Within PET-MAD-S 1.6 (machine-learned potential), Pb₂SnGe₃ (#119) (uniaxially strained by +4.5% along [100]) is found to have a ΔE vs. the undeformed cell of 10.93 meV atom⁻¹ and a σ (uniaxial, tension positive) of 2.573 GPa.
Within PET-OMat-S (machine-learned potential), NiPtFe₂ (#47) ((010) in-plane biaxial strain of +4.5%, no out-of-plane cell relaxation) is found to have a ΔE vs. the undeformed cell of 57.02 meV atom⁻¹ and a mean biaxial stress (tension positive) of 15.15 GPa.
Ga₆P₄AsSb (#8) was studied in GFN1-xTB (tight binding) (remark: without LO-TO splitting), where its top zone-centre optical mode equals 324 cm^-1.
Within SevenNet-l3i5 (machine-learned potential), PdNiCu2Sn4 (P-3m1) (remark: without LO-TO splitting) is found to have a top zone-centre optical mode of 229 cm^-1.
Ta4CN (P31m) (-0.5% biaxial strain in the (0001) plane) was studied in PBEsol, where its lattice parameter a equals 5.285 Å, its cell length c equals 9.843 Å, its density equals 15.69 g cm⁻³, its nearest-neighbor distance averaged over all atoms equals 2.146 Å, its distance from nitrogen to the closest atom in its first coordination shell equals 2.136 Å and its maximum first-shell bond length around nitrogen equals 2.159 Å.
TaNbC2 (C2/m) was studied in MACE-MPA-0 (machine-learned potential), where its isotropic shear modulus μ (Hill approximation) equals 197.4 GPa, its E_VRH equals 499.8 GPa, its Poisson's ratio (Hill) equals 0.266, its longitudinal sound velocity v_l (polycrystalline) equals 7.526 km/s, its speed of sound (shear waves, polycrystal) equals 4.251 km/s and its Debye temperature (elastic) equals 627.0 K.
Within PBEsol, Mo₃NbTa (#8) is found to have a formation energy of -0.13 eV/atom.
BaCO₃ (#160) was studied in PBE, where its relative energy vs. the P63/mmc polymorph equals -80.38 meV atom⁻¹.
Ti₂SiGe (#12) ((001)-plane biaxial strain: -1.2%) was studied in PBE, where its density of states within about 0.2 eV of the Fermi energy equals 0.527 states/eV per atom, its ΔE vs. the undeformed cell equals 2.437 meV atom⁻¹ and its mean biaxial stress (tension positive) equals -2.191 GPa.
PbZrO3 (Pm-3m) (at 5 GPa) was studied in PBEsol, where its lattice parameter a equals 4.103 Å, its nearest-neighbor distance averaged over all atoms equals 2.222 Å and its average Zr-site bond length (6 nearest neighbors) equals 2.052 Å. Experimentally, PbZrO3 (cubic perovskite, paraelectric, Pm-3m) at ambient pressure has a = 4.16 Å (523 K).
GaInN₂ (#156) (P3m1 atomic arrangement with 38% mixed pairs) was studied in GFN1-xTB (tight binding), where its ΔE relative to the P3m1 ordered structure (25% unlike pairs) equals -1.896 meV atom⁻¹.
4H-SiC (#186) ((0001)-plane biaxial strain: +3%) was studied in PBE, where its volume equals 11.1 Å³ per atom. Experiment gives unstrained SiC (24-layer polytype, R3m) a volume of 10.37 Å³/atom (diffraction).
Ni₂Sr₃O₅ (#71) was studied in PBE+U, where its density of states within about 0.2 eV of the Fermi energy equals 0.223 states/eV per atom, its degree of spin polarisation around E_F equals 7.84 % and its largest on-site spin moment equals 1.074 μ_B.
InCuAuCo (#216) ((110)-plane biaxial strain: -3.6%) was studied in PBE, where its density of states within about 0.2 eV of the Fermi energy equals 0.625 states/eV per atom, its average v_F equals 4.720 10⁵ m/s, its degree of spin polarisation around E_F equals -18.29 % and its largest on-site spin moment equals 0.404 μ_B.
Within r²SCAN, PtLa (#63) (remark: doubtful: it includes the strain energy of another functional's geometry) is found to have a formation energy of -1.29 eV/atom. As measured, PtLa (Cmcm) has a formation enthalpy of -199 kJ/mol, or -1.03 eV/atom (298 K, high temperature calorimetry).
Within PBEsol, Ni₂PdCo (#119) is found to have a net magnetic moment μ of 0.84 μB per atom.
Within RPBE, Li₃Ge (#225) (remark: doubtful) is found to have a density of states within about 0.2 eV of the Fermi energy of 0.344 states/eV per atom.
TiSnBa₂O₆ (#123) was studied in PBE, where its calculated smallest direct gap equals 2.090 eV.
Within PBE, PdPtFe (#44) is found to have a density of 13.59 g cm⁻³, a nearest-neighbor distance averaged over all atoms of 2.695 Å, a lattice parameter a of 2.752 Å, a b lattice parameter of 3.764 Å, a cell length c of 8.430 Å and an average Pd-site bond length (12 nearest neighbors) of 2.748 Å.
ZrHf₂SiO₈ (#119) ((001)-plane biaxial strain: +1.5%) was studied in PET-OMat-S (machine-learned potential), where its volume equals 12.5 Å³ per atom.
Within PBE, Hf₂Ba₂O₅S (#47) (at 3 GPa) is found to have a maximum first-shell bond length around oxygen of 2.364 Å and a volumetric change of -2.216 %.
SnZrNbS₆ (#156) was studied in PBE, where its volume equals 21.5 Å³ per atom.
Within PET-OMat-S (machine-learned potential), β-PtO₂ ((001) in-plane biaxial strain of +2.4%, no out-of-plane cell relaxation) is found to have a lowest optical phonon frequency at Γ (imaginary shown as negative) of 159.2 cm^-1.
Sn3N4 (I-43d) was studied in PBE0@PBE, where its calculated smallest direct gap equals 1.260 eV. In the lab, Sn3N4 (γ, spinel, Fd-3m) shows a band gap of 1.55 eV.